Simulation summary

According to r2SCAN, Cs₈Hg₇NiH₈F₄₈ in Cm has a G-modulus of 7 GPa and an elastic modulus (E) of 18 GPa.

At the r2SCAN level, Sc₅Co in C2/m shows a G-modulus of 38 GPa and an elastic modulus (E) of 95 GPa.

According to r2SCAN, Ag₄Zn₃Al₂ in P1̄ has a G-modulus of 44 GPa and an elastic modulus (E) of 116 GPa.

According to r2SCAN, YIrGa in Pnma has a G-modulus of 35 GPa and an elastic modulus (E) of 96 GPa.

At the r²SCAN+rVV10 level, TaNi2Te3 in P21/m shows a G-modulus of 20 GPa and an elastic modulus (E) of 51 GPa.

According to r2SCAN, Y₂CoNi₅ in R3m has a G-modulus of 51 GPa and an elastic modulus (E) of 136 GPa.

As measured, Y2O3 (Ia-3) has a shear modulus of 66.3 GPa (single crystal, 295 K, Brillouin spectroscopy) and a Young's modulus of 180 GPa (ceramic, 298 K, extrapolated to zero porosity). At the r2SCAN level, Y2O3 in R-3 shows a G-modulus of 64 GPa and an elastic modulus (E) of 168 GPa.

At the r2SCAN level, AgCu₂₄Ti₃Mo₄Se₃₂ in I4̄2m shows a G-modulus of 23 GPa and an elastic modulus (E) of 58 GPa.

According to r2SCAN, ErCuGe in P6₃mc has a G-modulus of 64 GPa and an elastic modulus (E) of 158 GPa.

At the PBEsol level, B2 YZn in Pm3̄m shows a G-modulus of 33 GPa and an elastic modulus (E) of 84 GPa.

According to r2SCAN, Th₃Rh₇Be₂ in Cmmm has a G-modulus of 38 GPa and an elastic modulus (E) of 107 GPa.

At the r²SCAN+rVV10 level, Li₂TcCl₆ in R3̄ shows a G-modulus of 12 GPa and an elastic modulus (E) of 29 GPa.

At the r2SCAN level, CuGe₁₂Si₁₆Sb₃ in P1 shows a G-modulus of 56 GPa and an elastic modulus (E) of 135 GPa.

At the r2SCAN level, NdPt₃Al₂ in P6/mmm shows a G-modulus of 87 GPa and an elastic modulus (E) of 221 GPa.

According to r2SCAN, BaErCuS₃ in Cmcm has a G-modulus of 33 GPa and an elastic modulus (E) of 85 GPa.

According to r²SCAN+rVV10, Sn₂Sb₂Te₄S in P3̄m1 has a G-modulus of 17 GPa and an elastic modulus (E) of 43 GPa.